Computed values

Q: What does DFT (r2SCAN) give for In3GaP2Sb2 (Pm, no. 6)?
A: The cell volume per atom is 28.9 Å³ per atom.

Q: What does DFT (r2SCAN) give for Ag2Cu2AlInGa2Se4Te4 (C2, no. 5) (+1% biaxial strain in the (100) plane)?
A: The cell volume per atom is 27.1 Å³ per atom.

Task: estimate the optPBE-vdW result for Au3Cu (Pmmn).
Answer: density of electronic states g(E) within roughly 0.2 eV on either side of the Fermi level 0.302 states/eV per atom

Task: estimate the DFT-PBEsol result for WTi2Mo2C5 (R3m, no. 160) (-2.4% biaxial strain in the (0001) plane).
Answer: density of electronic states g(E) within roughly 0.2 eV on either side of the Fermi level 0.435 states/eV per atom, energy difference ΔE with respect to the unstrained lattice 20.88 meV atom⁻¹ and average in-plane stress (tensile positive) -14.12 GPa

Q: What does DFT-PBEsol give for CaMn2P2 (I4/mmm, no. 139) (spins alternating (001) planes)?
A: The cell volume per atom is 14.4 Å³ per atom.

Q: What does DFT-PBEsol give for MgGeN2 (Cm)?
A: The incompressibility is 154 GPa.

Q: What does rSCAN give for YAsO4 (P21/c)?
A: The cell volume per atom is 10.9 Å³ per atom.
In the lab, YAsO4 (I41/amd) shows a volume of 12.40 Å³/atom (diffraction).

Q: What does DD-PBE0+SOC give for Te2SbAsCl2 (Cm, no. 8) (on the lattice of Te2BiAsCl2) (remark: doubtful: the k-points may have missed a band edge, or a crossing of bands)?
A: The calculated smallest direct gap is 1.048 eV.

Q: What does DFT (r2SCAN) give for Ba6NiAu (P-31c, no. 163)?
A: The incompressibility is 13 GPa.

Task: estimate the SevenNet-0 (machine-learned potential) result for Si3GeC6 (Cm, no. 8) (+2.4% uniaxial strain along [100], other dimensions held).
Answer: energy difference ΔE with respect to the unstrained lattice 6.081 meV atom⁻¹ and σ (uniaxial, tension positive) 8.281 GPa

Task: estimate the PET-OMat-S (machine-learned potential) result for Fe4IrNiSi2 (P-4m2, no. 115).
Answer: incompressibility 207 GPa

Task: estimate the DFT (r2SCAN) result for SrBiO3 (C2/m, no. 12).
Answer: median optical transition energy 3.856 eV